DFT results

Compound & Symmetry & Case & lab value & Functional & Remark & Highest optical phonon frequency at Γ [cm-1] \\
\hline
Ge$_3$Si$_3$N$_8$ & #174 & (0001) in-plane biaxial strain of +1% & - & GGA-PBE & without LO-TO splitting & 940 \\
intermetallic Co$_3$NiAl$_4$ & #146 & - & - & EAM (force field) & without LO-TO splitting & 326 \\
Zr$_2$Ti$_2$Pt$_3$Si$_5$ (zirconium titanium platinum silicide) & #5 & - & - & PET-OMat-S (machine-learned potential) & without LO-TO splitting & 416 \\
IrNiGe & Pmn21 & - & - & PET-OMat-S (machine-learned potential) & without LO-TO splitting & 258 \\
BaCaTi$_2$O$_6$ (barium calcium titanium oxide) & #225 & (110) in-plane biaxial strain of +1% & - & PET-OMAD-S (machine-learned potential) & without LO-TO splitting & 783 \\
Zn$_2$SSe & #115 & (001) in-plane biaxial strain of +2% & - & GGA-PBE & without LO-TO splitting & 261 \\
Na6SbBi & P-6m2 & - & - & GGA-PBE & without LO-TO splitting & 185 \\
rock-salt CaO & - & (001) in-plane biaxial strain of +3% & unstrained CaO (Fm-3m): highest zone-centre phonon = 295 cm⁻¹ (infrared dielectric response) & r²SCAN+D3(BJ)-ATM & without LO-TO splitting & 331 \\
In$_2$Ga$_2$SeTe$_3$ & #42 & - & - & SevenNet-l3i5 (machine-learned potential) & without LO-TO splitting & 227 \\
Ba$_2$AgSb (barium silver antimonide) & #225 & (001) in-plane biaxial strain of +1.5% & - & GGA-PBEsol & without LO-TO splitting & 91 \\
2H-WS$_2$ & #194 & - & highest zone-centre phonon = 438 cm⁻¹ (at 300 K, by infrared reflectance, on a pressed pellet) & rev-vdW-DF2 & without LO-TO splitting & 431 \\
B3 AlAs & - & (001) in-plane biaxial strain of -2% & unstrained AlAs (zinc blende, F-43m): highest zone-centre phonon = 363 cm⁻¹ (Raman) & GGA-PBE & without LO-TO splitting & 357 \\
rock-salt TiN & - & +3% uniaxial deformation along [001], cell otherwise fixed & - & PET-OMat-S (machine-learned potential) & without LO-TO splitting & 482 \\
GeZn$_2$PSb & #99 & - & - & PET-OMat-S (machine-learned potential) & without LO-TO splitting & 207 \\
BeAu$_4$O$_6$ (beryllium gold oxide) & #166 & - & - & SevenNet-l3i5 (machine-learned potential) & without LO-TO splitting & 548 \\
ZrSiC$_2$ & #160 & ε$_{biax}$ = +4.5% in the (0001) plane, all other strains zero & - & GGA-PBE & without LO-TO splitting & 692 \\
TaSi$_4$Ge$_5$ & #8 & - & - & PET-OMat-S (machine-learned potential) & without LO-TO splitting & 454 \\
ZnGeN$_2$ & #160 & (0001) in-plane biaxial strain of -0.8% & unstrained ZnGeN2 (Pna21): highest zone-centre phonon = 785.9 cm⁻¹ (single crystal, polarized micro-Raman) & LDA & without LO-TO splitting & 795 \\
h-TiAl$_2$ & - & uniaxially strained by -2.4% along [100] & - & MEAM (force field) & without LO-TO splitting & 382 \\
TbY2O4Cl & P4/mmm & - & - & SevenNet-0 (machine-learned potential) & without LO-TO splitting & 535 \\
Co$_2$WReO$_8$ (cobalt tungsten rhenium oxide) & #3 & - & - & SevenNet-l3i5 (machine-learned potential) & without LO-TO splitting & 769 \\
AcI$_3$ (actinium iodide) & #176 & - & - & GGA-PBEsol & without LO-TO splitting & 111 \\
cubic SrCl$_2$ & - & ε$_{biax}$ = +2% in the (001) plane, all other strains zero & - & r²SCAN+D3(BJ)-ATM & without LO-TO splitting & 184 \\
Pb$_2$CaMoO$_6$ (lead calcium molybdenum oxide) & #225 & - & - & GGA-PBEsol & without LO-TO splitting & 836 \\